Calculated properties

## aluminium phosphide in P-6m2, No. 187
GFN1-xTB (tight binding) results
relative energy vs. the sphalerite-type polymorph: 331.2 meV/atom

## zincblende SiGe in F-43m, No. 216
PBEsol results
remark: without LO-TO splitting
maximum zone-center phonon frequency (no LO-TO splitting): 409 cm-1
experiment: Si0.5Ge0.5 (diamond-type random alloy, Fd-3m): highest zone-centre phonon 490 cm⁻¹ (film, 300 K, Raman scattering)

## Nb2WVO8 in C2/m, +1.6% biaxial strain in the (100) plane
PBE results
remark: not the ground state
lattice constant a: 9.526 angstrom
cell parameter along the b axis: 5.949 angstrom
lattice constant c: 4.918 angstrom
ρ_calc: 6.536 g/cm3
nearest-neighbor distance averaged over all atoms: 1.998 angstrom
smallest first-neighbour distance of oxygen: 1.967 angstrom

## ZrSSe, two-dimensional (2D) nanosheet
PBEsol results
remark: doubtful
ionisation energy: 5.75 eV

## Hg2ZnSe3 in I-4m2
PBEsol results
ρ_calc: 7.304 g/cm3
nearest-neighbor distance averaged over all atoms: 2.559 angstrom
lattice constant a: 4.205 angstrom
lattice constant c: 18.09 angstrom
average distance from the Se site to its 4 nearest neighbors: 2.590 angstrom

## BiNaTe2 in P4/mmm, No. 123
PBE results
calculated bandgap energy: 0.00 eV

## CdMg2PAs in P3m1, No. 156, +2.4% (0001) biaxial strain
SevenNet-l3i5 (machine-learned potential) results
lowest zone-center optical phonon frequency (negative if imaginary): 58.01 cm-1

## Zn3SnTe4 in P4/mmm, No. 123
LDA results
average volume per atom: 24.4 Å³ per atom

## Pb5HfC3Ge3 in P3m1, No. 156, external pressure of 4 GPa
PBEsol results
volume change: -5.434 %

## Ca3NCl3 in Pm-3m, at 1 GPa
PBE+D3(BJ) results
calculated direct band gap: 1.414 eV

## AlTa in P-6m2, No. 187
PBE results
average DOS within approximately ±0.2 eV of the Fermi level: 0.501 states/eV per atom
mean Fermi speed: 5.735 10⁵ m/s

## MoHfTi2Si4 in Pmm2, No. 25, external pressure of 2 GPa
LAK results
remark: doubtful
average DOS within approximately ±0.2 eV of the Fermi level: 0.506 states/eV per atom

## TaRuIrCo in Pmmm, +3.6% uniaxial strain along [010]
LDA results
average DOS within approximately ±0.2 eV of the Fermi level: 0.907 states/eV per atom
mean Fermi speed: 3.729 10⁵ m/s

## NbAs in I41md, -1% biaxial strain in the (110) plane
PW91 results
E(ε) − E(0): 4.402 meV/atom
avg. in-plane stress (+ = tension): -3.909 GPa

## β-silicon nitride, starting from the P63 structure
PBE results
ρ_calc: 3.133 g/cm3
nearest-neighbor distance averaged over all atoms: 1.744 angstrom
lattice constant a: 7.662 angstrom
lattice constant c: 2.925 angstrom
d_min(Si–any atom): 1.742 angstrom
experiment: density 3.187 g/cm³ (β, X-ray density), a = 7.609, c = 2.908 Å (diffraction)

## Pd2InSb in P4/mmm
PBE results
mean Fermi speed: 6.454 10⁵ m/s

## L12 PtNi3 in Pm-3m
PW91 results
calculated bandgap energy: 0.00 eV

## copper antimony disulfide in R3m, No. 160
SevenNet-l3i5 (machine-learned potential) results
remark: without LO-TO splitting
maximum zone-center phonon frequency (no LO-TO splitting): 277 cm-1
experiment: CuSbS2 (orthorhombic chalcostibite, Pnma): highest zone-centre phonon 332 cm⁻¹ (film, Raman spectroscopy)

## InBAsSb in R3m, No. 160
PBEsol+D3(BJ) results
formation energy per atom: 0.25 eV/atom

## D022 Pd3Nb in I4/mmm, No. 139, -0.8% (100) biaxial strain
PET-OMat-S (machine-learned potential) results
E(ε) − E(0): 1.539 meV/atom
avg. in-plane stress (+ = tension): -1.900 GPa

## LaLi3PAs in P3m1, No. 156
AM05 results
remark: without LO-TO splitting
maximum zone-center phonon frequency (no LO-TO splitting): 458 cm-1

## V2TiHfSi4 in Pm, No. 6, +3% [100]/[010] shear strain
PBE results
average DOS within approximately ±0.2 eV of the Fermi level: 0.626 states/eV per atom

## Gd2Au2GaP in P-6m2, at 8 GPa
vdW-DF-cx+U results
total DOS at the Fermi energy: 0.550 states/eV per atom
electron spin polarization in an energy window around E_F: 27.47 %
largest local spin magnetic moment μ_spin: 6.937 μ_B

## SnHfO4 in Cmmm, No. 65
LDA results
remark: doubtful: it includes the strain energy of another functional's geometry
formation energy per atom: -2.96 eV/atom